Calculated properties

Crystal	Symmetry	System	Theory	Result	experiment
BaNiO5Yb2	Immm	-	r2SCAN+U	density 8.66 g/cm³; energy above competing phases 19 meV/atom	-
HgPbTe4Tl2	C222	-	HSE06	computed band gap 0.0 eV	-
AgGaMn2S4	Pmn2_1	-	r2SCAN	volume 22 Å³/atom	-
AlF6LiNa2	Fm-3m	-	r2SCAN0	magnetic moment 0.0 μB/atom	-
NbCoBe4	P-6m2	-	r2SCAN	formation energy -0.2 eV/atom	-
Ge3N4	I-43d	-	r2SCAN	formation energy -0.1 eV/atom	Ge3N4 (phase not stated): formation enthalpy -65.27 kJ/mol (298 K)
PtV	Pm-3m	-	PBE	formation energy -0.2 eV/atom	-
Ni3O6Te	P-1	-	r2SCAN+U	density 6.03 g/cm³	-
hcp Ga	P6_3/mmc	-	r2SCAN	volume 18 Å³/atom	Ga (Cmcm): volume 18.68 Å³/atom (257 K, diffraction)
CuP3Rb2S9	P1	-	r2SCAN	volume 28 Å³/atom	-
LuTeF7	P-1	-	r2SCAN+D4	volume 14 Å³/atom	-
Co6IrRh	Fm-3m	-	r2SCAN	volume 12 Å³/atom	-
MgNi2Sb2V	I-42d	-	PBE	formation energy -0.3 eV/atom	-
TeO3	R-3c	-	r2SCANh	magnetic moment 0.0 μB/atom	-
ClF2V	C2/c	-	r2SCAN+U	magnetic moment 0.0 μB/atom	-
BaCuF4	Cmcm	-	HSE06	computed least direct gap 4.46 eV; density 5.25 g/cm³	-
frankdicksonite (BaF2)	-	-	PBE	density 4.78 g/cm³; energy above competing phases -1329 meV/atom; cohesive energy 5.29 eV/atom	density 4.886 g/cm³ (fluorite, 298 K, X-ray density), cohesive energy 366.7 kcal/mol
NaTiH4	P-6	-	PET-OMat, harmonic (on a structure that the potential relaxed and DFT didn't)	lowest optical phonon at Γ (negative if imaginary) by a learned potential 77 cm⁻¹; highest phonon at Γ without the LO shift by a learned potential 1355 cm⁻¹; lowest phonon among the waves that double the cell (negative if imaginary) by a learned potential 69 cm⁻¹; most imaginary phonon (negative, or 0 if there is none) by a learned potential 0 cm⁻¹; top of the phonon spectrum by a learned potential 1355 cm⁻¹; mean phonon frequency by a learned potential 726 cm⁻¹	-
LuN3W	R3c	gap: HSE06, wavelength: 589, thickness: 500	an independent-particle absorption spectrum (r2SCAN+rVV10, shifted to HSE06's gap)	computed height of the onset of absorption above the band gap 0.11 eV; spread of the onset of absorption between polarisations 0.05 eV; absorption coefficient at 589 nm 0.00 per μm; limiting solar efficiency of a film 500 nm thick 9.7 %; refractive index at 589 nm 3.59; birefringence at 589 nm 0.570	-
Na2Pd	P4/nmm	-	PBE	formation energy 0.0 eV/atom	-
Sc3Tl	Pm-3m	-	r2SCAN	largest atomic moment 0.50 μB; magnetisation 0.24 T; size of the spin polarisation at Fermi level 80 %; lead of parallel spins over the best other order 18 meV per magnetic atom	-
LiZnCl3	Cmc21	-	r2SCAN+rVV10	magnetic moment 0.0 μB/atom	-
CaPtSi	P2_1/c	-	the RPA on formation and cohesion (on PBEsol's orbitals)	formation energy by the RPA -0.93 eV per atom	-
BiHfLu	I4/mmm	-	r2SCAN	magnetic moment 0.0 μB/atom	-
ClHHfO2	C2/m	-	HSE06	computed band gap 5.9 eV	-
CuI3Pb	R-3	-	r2SCAN+rVV10	magnetic moment 0.0 μB/atom	-
RbMoN2	R-3m	no spin	PBE	bulk modulus 106 GPa	-
LiNaO4Sc2	Imma	-	r2SCAN	formation energy -3.1 eV/atom	-
AsRhTi	P-62m	-	r2SCAN+rVV10	computed band gap 0.0 eV	-
CrCuF6	P-1	-	r2SCAN+U	largest atomic moment 1.65 μB; magnetisation 0.37 T	-
AuCrF6Tl2	Fm-3m	-	r2SCAN+U	density 7.82 g/cm³; energy above competing phases 162 meV/atom	-
KOH·3H2O	Cmm2	-	r2SCAN+rVV10	magnetic moment 0.0 μB/atom	-